Computed values

| Crystal | Space group | System | Theory | Remark | Result | experiment |
|---|---|---|---|---|---|---|
| hcp Ir | - | at 15 GPa | GFN1-xTB (tight binding) | without LO-TO splitting | highest zone-center phonon frequency 135 cm-1 | - |
| empressite (AgTe) | - | -3.6% biaxial strain in the (001) plane, other dimensions held | DFT-PBE | - | hole mass (harmonic mean over directions) 0.580 m_e; energy relative to the unstrained cell 21.13 meV/atom; mean in-plane stress, positive in tension -3.752 GPa | - |
| VSe | Cmcm | +3% biaxial strain in the (001) plane, other dimensions held | MACE-MPA-0 (machine-learned potential) | doubtful: it relaxed to a cell whose proportions differ from the given one's by over 8% | energy relative to the unstrained cell 15.14 meV/atom; mean in-plane stress, positive in tension 4.281 GPa | - |
| cubic Laves phase Ni2Zr | - | at 3 GPa | EAM (force field) | - | volume 13 Å³/atom | Ni2Zr (Fd-3m) at ambient pressure: volume 13.84 Å³/atom (diffraction) |
| ordered Sn0.5Si0.5O2 | P2 | +1% biaxial strain in the (001) plane | DFT-PBEsol | - | volume 15 Å³/atom | - |
| O2Si | Ima2 | -1% biaxial strain in the (001) plane | WC | - | mean electron effective mass 1.30 m_e | O2Si (amorphous): electron mass 0.5 m_e (film, tunnelling effective mass, thermally grown thin oxide, Fowler-Nordheim tunnelling) |
| HfNbN2 | P-6m2 | at 5 GPa | DFT-PBEsol | - | density of states within about 0.2 eV of the Fermi level 0.329 states/eV per atom; mean Fermi velocity 4.805 10⁵ m/s | - |
| CaMgAsBr | Pmm2 | - | DFT-HSE06 | - | calculated band gap 1.7 eV | - |
| Mn3Ga | Pm-3n | - | DFT-r2SCAN | doubtful | volume 15 Å³/atom | - |
| orthorhombic FeS2 | - | - | DFT-PBEsol | - | volume 13 Å³/atom | volume 13.61 Å³/atom (diffraction) |
| beta-Sn-type InSb | - | +0.8% biaxial strain in the (001) plane | PET-MAD-S 1.6 (machine-learned potential) | - | energy relative to the unstrained cell 1.156 meV/atom; mean in-plane stress, positive in tension 0.831 GPa | - |
| ordered CuCl0.5I0.5 | Pmc2_1 | - | HSEsol | - | calculated smallest direct gap 2.271 eV | - |
| AuLiO6Ta2 | R3 | on the lattice of LiAgTa2O6 | DFT-PBE | - | mean distance to the nearest neighbour 2.009 Å; mean distance from the Au site to its 3 nearest neighbours 2.319 Å | - |
| Mn2Re2O7 | Fd-3m | - | DFT-PBEsol | - | net magnetic moment 0.9 μB/atom | - |
| hexagonal B2Re | - | - | DFT-r2SCAN | - | density of states within about 0.2 eV of the Fermi level 0.195 states/eV per atom; melting point 2542 K | melting point 2670 K (roughly, by thermal analysis) |
| ordered Ga0.5Al0.5N | P3m1 | -1.5% uniaxial strain along [11-20] | PET-MAD-S 1.6 (machine-learned potential) | - | energy relative to the unstrained cell 2.419 meV/atom; uniaxial stress, positive in tension -4.826 GPa | - |
| ordered In0.5Ga0.5Se0.25Te0.75 | Fmm2 | +1.8% shear strain between [010] and [100] | DFT-PBE | - | mean distance to the nearest neighbour 2.769 Å; shortest distance from Se to its first shell of neighbours 2.466 Å; longest distance from Se to its first shell of neighbours 2.466 Å | - |
| ordered Ba0.5Sr0.5HfO3 | P4/mmm | -1% uniaxial strain along [110] | HSE06@PBE | doubtful: the cells may differ in a second way, such as a distortion that only some of them made, so their differences needn't come from the stated change | calculated smallest direct gap 5.559 eV | - |
| Ba2FeO6Sn | P4/mmm | -0.75% uniaxial strain along [001] | DFT-PBEsol | - | net magnetic moment 0.4 μB/atom | - |
| AlAs3Ga2 | P3m1 | - | HSE06@PBE | - | calculated smallest direct gap 1.731 eV | - |
| Ho4Co3Ga16 | P4/mmm | - | DFT-PBE | 4f levels left out | calculated gap between filled and empty bands at the mesh's k-points, which can be wider than the band gap (0 if under 0.1 eV) 0.00 eV | - |
| Co2RhNiP2 | P-62m | +2% uniaxial strain along [0001], other dimensions held | DFT-r2SCAN | - | net magnetic moment 0.3 μB/atom | - |
| CGe | P6_3/mmc | at 0.5 GPa | DFT (LDA) | - | lowest optical phonon at the zone centre (negative if imaginary) 27.37 cm⁻¹ | - |
| B2 CoTi | Pm-3m | - | SCAN | doubtful | spin polarisation near the Fermi level 55.54 % | - |
| Se2W | - | atomically thin sheet, -1% biaxial strain in its plane | DFT-PBEsol | - | electron affinity 3.5 eV | - |
| CN4Zr5 | C2/m | +3% biaxial strain in the (001) plane | DFT-PBEsol | doubtful | energy relative to the unstrained cell 34.38 meV/atom | - |
| O3Y2 | R-3c | +1.5% biaxial strain in the (0001) plane, other dimensions held | PET-OMAD-S (machine-learned potential) | - | energy relative to the unstrained cell 7.928 meV/atom; mean in-plane stress, positive in tension 5.689 GPa | - |
| In2LaLuO6 | I-42m | - | HSE03 | - | calculated smallest direct gap 3.446 eV | - |
| GaTi2 | P6_3/mmc | - | DFT (LDA) | - | density of states within about 0.2 eV of the Fermi level 1.167 states/eV per atom | - |
| LaNaS6Ti2 | Amm2 | - | DFT-PBE | - | volume 22 Å³/atom | - |
| CoLaMn | Imma | -1.5% biaxial strain in the (001) plane | DFT-PBE | - | net magnetic moment 1.0 μB/atom | - |
| O2Sn | - | atomically thin sheet, +2% uniaxial strain in its plane, at right angles to a shortest lattice vector, other dimensions held | DFT-PBE | - | electron affinity 5.8 eV | - |